Calculations on AlInO$_{3}$ in No. 161 with LDA yield a V/N of 10.0 Å³ per atom.
Calculations on Hf$_{3}$Zr$_{2}$Ba$_{2}$O$_{12}$ in No. 148 with PBEsol yield a V/N of 13.8 Å³ per atom.
With PBEsol, we obtain for bcc strontium (-0.8% biaxial strain in the (001) plane) a V/N of 51.0 Å³ per atom. Measurements on unstrained Sr (Fm-3m) find a volume of 56.32 Å³/atom (diffraction).
Calculations on ZnCdLi$_{2}$F$_{6}$ in No. 146 (-1% biaxial strain in the (11-20) plane) with vdW-DF2 yield a V/N of 11.6 Å³ per atom.